Computed values

tetragonal ScSbN (P4mm, tetragonal) was studied in r2SCAN+rVV10, where its net moment equals 0.0 μB per atom.
Within r²SCAN, a (111) slab of monoclinic Mn6Cr2Nb3Zr (Cm, monoclinic) is found to have a surface energy of 2.4 J/m².
cubic FeW (Pm-3m, cubic) was studied in r²SCAN, where its magnetisation μ0M in r2SCAN equals 0.83 T.
cubic Zn3Hf (Fm-3m, cubic) was studied in r²SCAN, where its bulk modulus equals 112 GPa.
tetragonal Zn3K2Po4 (P42/mcm, tetragonal) (no spin) was studied in r²SCAN, where its density equals 6.08 g/cm³ and its cohesive energy equals 2.24 eV/atom.
orthorhombic GaFeO3 (Pna21, orthorhombic) was studied in r²SCAN, where its calculated band gap equals 1.7 eV. Measurements on it find a band gap of 2.7 eV (approximate value, photocatalyst powder).
Within HSE, rhombohedral W2V2CaSrBa2O12 (R-3, rhombohedral) is found to have a calculated band gap of 1.3 eV.
Ra2Ba4Au3Sb3 (P-3m1) was studied in r2SCAN+rVV10, where its density equals 7.66 g/cm³, its energy above competing phases equals 15 meV/atom and its cohesive energy equals 3.74 eV/atom.
Within HSE, rhombohedral Sn3Fe4Ba4K2O17 (R32, rhombohedral) is found to have a largest atomic moment of 3.74 μB, a magnetisation of 0.00 T and a lead of parallel spins over the best other order of -216 meV per magnetic atom.
tetragonal AlLiO2 (I-42d, tetragonal) was studied in r²SCAN, where its net moment equals 0.0 μB per atom.
Within r²SCAN, orthorhombic ZnSr4O5 (Pnma, orthorhombic) is found to have a volume of 16 Å³ per atom.
monoclinic ScGeO5B (P21/c, monoclinic) was studied in r2SCAN+rVV10, where its density equals 4.49 g/cm³, its energy above competing phases equals 28 meV/atom and its cohesive energy equals 6.37 eV/atom.
cubic IrRuMnSi (F-43m, cubic) was studied in r²SCAN, where its bulk modulus equals 261 GPa.
Within r²SCAN, monoclinic ScLaSr3N4 (P21/c, monoclinic) is found to have an energy of formation of -1.2 eV per atom.
Within r²SCAN, CaMnTe2 (P4/nmm) is found to have a volume of 32 Å³ per atom.
Within r²SCAN, tetragonal ZnTc4W2Hf3 (P4mm, tetragonal) is found to have a volume of 16 Å³ per atom.
Within r²SCAN, trigonal NiTi2B3 (P-3m1, trigonal) is found to have a shear modulus of 131 GPa and a Young's modulus of 325 GPa.
Within r2SCAN+U, tetragonal FeCuO2 (P41212, tetragonal) is found to have a bulk modulus of 88 GPa. In the lab, FeCuO2 (R-3m) shows a bulk modulus of 148 GPa (powder, high-pressure X-ray diffraction).
Within r2SCAN+U, orthorhombic V2Sr2O5 (Pnma, orthorhombic) is found to have a density of 4.83 g/cm³ and an energy above competing phases of 22 meV/atom.
monoclinic RuInO4 (P2/c, monoclinic) was studied in r²SCAN (remark: with a gain too small to trust), where its twist of the spin spiral equals 125 ° per nm, its period of the spin spiral equals 29 Å and its angle from collinear of the spiral's nearest spins that turn equals 26 °.
A (10-17) slab of rhombohedral LiGeTe2 (R-3m, rhombohedral) was studied in r2SCAN+rVV10, where its surface energy equals 0.4 J/m².
Within r²SCAN, cubic Zn2CuRh (Fm-3m, cubic) is found to have an energy of formation of -0.3 eV per atom.
Tl2S (P63/mmc) was studied in r2SCAN+rVV10, where its energy of formation equals -0.4 eV per atom. In the lab, Tl2S (R-3) shows a formation enthalpy of -97.1 kJ/mol (298 K).
trigonal TlSbO3 (P-31c, trigonal) was studied in r2SCAN+rVV10, where its density equals 7.21 g/cm³, its energy above competing phases equals -82 meV/atom and its cohesive energy equals 4.17 eV/atom.